According to GGA-PBEsol, HfNiSi in F-43m (at 4 GPa) has a length of lattice vector a of 5.677 Å, a crystallographic density D_x of 9.629 g/cm^3, a ⟨d_NN⟩ of 2.458 Å, a minimum first-shell distance around Hf of 2.458 Å, a maximum first-shell Hf–neighbour separation r_max of 2.458 Å and a volume strain ε_V of -2.242 %. According to PBE+D4, K3AgCl4 in Pm-3m, cubic has a formation energy of -1.66 eV/atom. At the LAK level, AlWCN in P3m1 shows an atomic volume of 12.0 Å³/atom. As measured, K2Te (Fm-3m) has a volume of 45.15 Å³/atom (diffraction). At the PBE+D3 level, K2Te in Fm-3m shows an atomic volume of 45.1 Å³/atom. According to AM05, ScIrSi3 in I4mm has a density of states N(E) averaged over approximately E_F ± 0.2 eV of 0.316 states/eV per atom. According to r²SCAN, ScPt2Ga in Fm-3m has a crystallographic density D_x of 12.98 g/cm^3, a ⟨d_NN⟩ of 2.758 Å, a length of lattice vector a of 6.370 Å and a ⟨d⟩ from the Ga site to its 8 NNs of 2.758 Å. At the GGA-PBEsol level, γ-TiAl in P4/mmm (+3% biaxial strain in the (001) plane) (remark: without LO-TO splitting) shows a highest-frequency Γ mode without LO–TO splitting of 309 cm^-1. In experiments on Sn (beta-Sn, tetragonal, I41/amd) at ambient pressure, a = 5.83, c = 3.182 Å (powder, XRD). In experiments on Sn (white, I41/amd) at ambient pressure, the density is 7298 kg/m³ (293 K). According to GGA-PBEsol, β-Sn in I41/amd, tetragonal (at 2 GPa) has a length of lattice vector a of 5.764 Å, a lattice parameter c of 3.130 Å, a crystallographic density D_x of 7.582 g/cm^3, a ⟨d_NN⟩ of 2.986 Å, a minimum first-shell distance around Sn of 2.986 Å and a maximum first-shell Sn–neighbour separation r_max of 3.130 Å. According to rev-vdW-DF2, 3R-CaGe2 in R-3m, rhombohedral has a density of states N(E) averaged over approximately E_F ± 0.2 eV of 0.169 states/eV per atom and an avg. Fermi velocity v_F of 4.646 10⁵ m/s. At the GGA-PBEsol level, CaI2 in Pnnm, orthorhombic (remark: doubtful) shows a direction-averaged CLTE at 300 K of 23.06 ×10⁻⁶ K⁻¹ and a mode-averaged Grüneisen parameter at T = 300 K of 1.262. According to PET-OMAD-S (machine-learned potential), MoVC2 in R-3m, rhombohedral has a bulk elastic modulus of 307 GPa. In experiments on GeO2 (P42/mnm) at ambient pressure, the C12 is 188.2 GPa (single crystal, ultrasonics). In experiments on GeO2 (rutile structure, P42/mnm) at ambient pressure, the C11 is 337.2 GPa (298 K). In experiments on GeO2 (tetragonal, P42/mnm) at ambient pressure, the shear modulus is 150 GPa and the Young's modulus is 378 GPa. At the GGA-PBEsol level, rutile GeO2 in P42/mnm (at 1.5 GPa) shows a hole effective mass (harmonic mean over directions) of 1.266 m_e, a G_Hill of 132.2 GPa, an E_Hill of 334.5 GPa, a c11 of 297.5 GPa and a c12 of 183.7 GPa. At the PET-OMAD-S (machine-learned potential) level, ZnAl2Se4 in I-4, tetragonal shows a G_Hill of 26.74 GPa, an E_Hill of 65.95 GPa, a c11 of 61.09 GPa, a c12 of 27.67 GPa, a c13 of 31.43 GPa and a c33 of 68.84 GPa. When GaP (F-43m) is measured, the band gap is 2.26 eV (300 K). At the GW (G0W0 from PBEsol) level, zinc-blende GaP in F-43m shows a computed energy gap of 2.05 eV. When unstrained GaN (P63mc) is measured, the volume is 11.52 Å³/atom (diffraction). According to DFT-LDA, GaN (-1.5% biaxial strain in the (0001) plane) has an atomic volume of 10.9 Å³/atom. According to GGA-PBE, Ta2Si in P-3m1 has an atomic volume of 17.7 Å³/atom. At the GGA-PBEsol level, Zr2TaNbN4 in P-6m2 (remark: without LO-TO splitting) shows a highest-frequency Γ mode without LO–TO splitting of 662 cm^-1. According to DFT-LDA, GaAl2N3 in I4/mmm, tetragonal (+3% uniaxial strain along [100]) has an average electron effective mass of 0.35 m_e. At the GGA-PBE level, rutile-type RuO2 (-3% biaxial strain in the (001) plane) shows a density of states N(E) averaged over approximately E_F ± 0.2 eV of 0.519 states/eV per atom, an energy difference ΔE with respect to the unstrained lattice of 25.43 meV atom⁻¹ and an average in-plane normal stress (+ tensile, − compressive) of -13.43 GPa. According to GGA-PBEsol, full-Heusler VFe2Al has a formation energy of -0.48 eV/atom. When InGaO3 (P63/mmc) at ambient pressure is measured, the volume is 11.42 Å³/atom (diffraction). According to PET-MAD-S 1.6+D3(BJ) (machine-learned potential), InGaO3 II (at 3 GPa) has an atomic volume of 11.2 Å³/atom. According to non-SCC DFTB (tight binding), w-BN (-2.4% biaxial strain in the (10-10) plane) has an energy difference ΔE with respect to the unstrained lattice of 18.12 meV atom⁻¹ and an average in-plane normal stress (+ tensile, − compressive) of -20.28 GPa. According to GGA-PBE, Mg3ZnO4 in Pm-3m (-1% biaxial strain in the (001) plane) has an atomic volume of 9.6 Å³/atom. As measured, ZrO2 (monoclinic, P21/c) at ambient pressure has a highest zone-centre phonon of 753 cm⁻¹ (powder, Raman spectroscopy). According to PET-OMAD-S (machine-learned potential), monoclinic ZrO2 in P21/c, monoclinic (at 3 GPa) (remark: without LO-TO splitting) has a highest-frequency Γ mode without LO–TO splitting of 726 cm^-1. In the lab, GaSb (F-43m) at ambient pressure shows a band gap of 0.67 eV. According to DFT-LDA, GaSb (at 4 GPa) has a computed energy gap of 0.54 eV. According to SCAN, ScGaN2 in R-3m has an atomic volume of 10.4 Å³/atom. According to GGA-PBEsol, AlPO4 in I-4, tetragonal (at 4 GPa) (remark: without LO-TO splitting) has a highest-frequency Γ mode without LO–TO splitting of 1078 cm^-1. According to DFT-LDA, Al3InP4 in P-43m, cubic (remark: doubtful: it includes the strain energy of another functional's geometry) has an InP–AlP mixing energy (F-43m endmembers as reference) of 8.046 meV atom⁻¹. According to PBE0@PBE, NaSbF6 in Fm-3m, cubic (at 1.5 GPa) has a computed smallest direct gap of 8.583 eV. When V3Sn (Pm-3n) is measured, the volume is 14.99 Å³/atom (diffraction). According to r²SCAN, A15 V3Sn has an atomic volume of 15.0 Å³/atom. According to GGA-PBEsol, tetragonal YC2 in I4/mmm, tetragonal (-1% uniaxial strain along [001]) has a strain averaged over the two transverse directions of 0.092 %. Experimentally, Cu (Fm-3m) has a volume of 11.58 Å³/atom (diffraction). According to GGA-PBE, Cu has an atomic volume of 11.9 Å³/atom.